DFT results

At the r2SCAN level, N₅Ta₄W [P6̄m2] (-1% strain applied along the [0001] axis) shows a V/N of 10.6 Å³ per atom.
At the AM05 level, LaScN2 [P4/mmm] shows a V/N of 15.2 Å³ per atom.
According to CHGNet 0.3.0 (machine-learned potential), O₂₄Ti₁₁V [Pmm2] has a V/N of 12.9 Å³ per atom.
At the PBEsol level, AsBrMnNi [P3m1] (external pressure of 16 GPa) shows a V/N of 14.2 Å³ per atom.
According to PBE+U, As₂Ca₂CrO₉ [P2₁/m] has a V/N of 13.3 Å³ per atom.
According to PBE, ordered PbGe₀.₅Si₀.₅O₄ [Cmm2] has a V/N of 11.8 Å³ per atom.
In experiments on InLa3 (Pm-3m), the volume is 32.88 Å³/atom (diffraction). At the PET-OMat-S (machine-learned potential) level, L12 InLa₃ [Pm3̄m] shows a V/N of 32.6 Å³ per atom.
According to GFN1-xTB (tight binding), Bi2Se [P-3m1] (-0.5% biaxial strain in the (0001) plane) (remark: doubtful: it relaxed to a cell whose proportions differ from the given one's by over 8%) has a V/N of 28.4 Å³ per atom.
When BaSe (Fm-3m) is measured, the volume is 35.94 Å³/atom (diffraction). At the WC level, B1 BaSe shows a V/N of 35.4 Å³ per atom.
According to MACE-MPA-0 (machine-learned potential), Li2ZnSnS4 [Pmn21] has a V/N of 21.9 Å³ per atom.
According to LDA, As₃B₂Sb [P3̄m1] has a V/N of 17.2 Å³ per atom.
At the PBE+D3(BJ) level, ordered Sn₀.₅Ge₀.₂₅Si₀.₂₅O₂ [Cmm2] (-1.5% strain applied along the [001] axis) shows a V/N of 10.5 Å³ per atom.
At the PET-MAD-S 1.6 (machine-learned potential) level, As₃CsSn₄ [P4/mmm] (remark: doubtful: it relaxed to a cell whose proportions differ from the given one's by over 8%) shows a V/N of 31.9 Å³ per atom.
At the MACE-MPA-0 (machine-learned potential) level, KO₈Rb₂V [I4̄2m] shows a V/N of 16.5 Å³ per atom.
Experiment gives ClRb (Fm-3m) a volume of 35.60 Å³/atom (diffraction). At the PBE level, CsCl-type ClRb shows a V/N of 32.0 Å³ per atom.
In experiments on GeO2 (P3121), the volume is 13.54 Å³/atom (298 K, diffraction). At the PBE level, alpha-quartz GeO2 [P3121] shows a V/N of 14.4 Å³ per atom.
Measurements on unstrained OZn (P63mc) find a volume of 11.90 Å³/atom (298 K, diffraction). According to PBE, BCT-OZn (-1% strain applied along the [001] axis) has a V/N of 13.0 Å³ per atom.
According to PBEsol, MnZnTe2 [R-3m] (+0.8% uniaxial strain along [0001]) has a V/N of 22.2 Å³ per atom.
According to PET-OMat-S+D3(BJ) (machine-learned potential), Sn2CSe6 [C222] (at 3 GPa) has a V/N of 30.2 Å³ per atom.
At the PBEsol level, ordered PtGe₀.₅Si₀.₅ [Pmn2₁] (-0.5% (010) biaxial strain) shows a V/N of 15.5 Å³ per atom.
At the PBEsol level, Na9Pb4 [Cmcm] shows a V/N of 29.1 Å³ per atom.
At the PET-OMAD-S (machine-learned potential) level, zincblende Sn₀.₅Ge₀.₅ shows a V/N of 28.5 Å³ per atom.
At the PBEsol level, C₃GeSi₄ [Pm] (-2% (001) biaxial strain) shows a V/N of 12.2 Å³ per atom.
At the PBE level, CePd2P2 [I4/mmm] shows a V/N of 17.1 Å³ per atom.
According to PET-MAD-S 1.6+D3(BJ) (machine-learned potential), K2Au2I3Cl3 [Fmm2] has a V/N of 33.2 Å³ per atom.
At the r2SCAN level, Ir₂O₈TaV [Cmm2] shows a V/N of 10.8 Å³ per atom.
At the PET-OMat-S (machine-learned potential) level, AlAs₅In₆P₂ [Cm] shows a V/N of 27.8 Å³ per atom.
At the LDA level, ordered In₀.₅Ga₀.₂₅Al₀.₂₅As [R3m] shows a V/N of 24.9 Å³ per atom.
At the PBEsol level, NbO₆Pb₂Zr [Fm3̄m] shows a V/N of 14.0 Å³ per atom.
At the PBE level, Ba3Ti2SnO9 [Cmmm] (at 10 GPa) shows a V/N of 12.8 Å³ per atom.
At the r2SCAN level, Ge5S3Te2 [I4/mmm] shows a V/N of 22.8 Å³ per atom.
At the r2SCAN level, TaVN2 [P-6] (+1.5% uniaxial strain along [1-100]) shows a V/N of 10.4 Å³ per atom.